BaNi2AsSb [#107] by PBEsol -> lattice constant a 4.267 Å, unit cell dimension c 11.49 Å, density ρ 7.164 g cm⁻³, avg. NN distance rNN 2.593 Å
L12 Pt3In [Pm-3m], +1.6% biaxial strain in the (111) plane by PBE -> volume 17 Å3/atom [expt.: unstrained Pt3In (Pm-3m): volume = 15.86 Å³/atom (diffraction)]
LaB6 [#221], pressurized to 2.5 GPa by PET-MAD-S 1.6 (machine-learned potential) (remark: without LO-TO splitting) -> highest Γ-point phonon frequency 1072 cm^-1 [expt.: LaB6 (Pm-3m) at ambient pressure: highest zone-centre phonon = 1242 cm⁻¹ (A1g mode, Raman)]
Pb2BiTaO6 [#38] by PBEsol -> volume 17 Å3/atom
LiCuS [#216], pressurized to 4 GPa by GW (G₀W₀@PBE) -> computed band gap 1.7 eV [expt.: LiCuS (phase not stated): optical gap = 2.0 eV (indirect transition assumed, sputtered film, optical transmission and reflection)]
Ru2Co2Cu3Al7 [#99], ε_biax = +0.8% in the (001) plane by PBE -> strain component in the direction normal to (001) -0.971 %
ordered In0.75Al0.25N [#6], uniaxially strained by +2% along [100] by LDA (remark: doubtful: the gap is so narrow that the bands may be inverted) -> directional harmonic mean hole mass ⟨1/mh*⟩⁻¹ 0.136 m₀
In3Al2NP4 [#160] by GFN1-xTB (tight binding) -> volume 22 Å3/atom
CaAu2ZrSe4 [#119] by PET-OMAD-S (machine-learned potential) -> E_form -0.8 eV per atom
ScNiSb [F-43m], on the lattice of ScPtSb by PBE (remark: without LO-TO splitting) -> highest Γ-point phonon frequency 180 cm^-1
Ta3S5Te, sheet, +2% biaxial strain in its plane by PBE (remark: doubtful) -> work function 5.2 eV
TiTaRu2Si4 [#10] by PET-OMat-S (machine-learned potential) (remark: without LO-TO splitting) -> highest Γ-point phonon frequency 420 cm^-1
Si2SSe3 [C2] by SCAN -> computed minimum direct energy gap 2.890 eV
ordered Ta0.5Nb0.5N [#187], ε_biax = +1.2% in the (10-10) plane by PBEsol -> density of states N(E) averaged over approximately EF ± 0.2 eV 0.190 states/eV per atom, mean magnitude of the group velocity on the Fermi surface 4.335 10⁵ m/s, ΔE vs. the undeformed cell 6.033 meV/atom, ⟨σ∥⟩ (tension positive) 8.152 GPa
AlB5N6 [P-6m2] by HSEsol -> computed minimum direct energy gap 3.933 eV
CrIn2TiO6 [#187] by PET-OMat-S (machine-learned potential) -> lowest optical phonon frequency at Γ (imaginary shown as negative) 75.90 cm^-1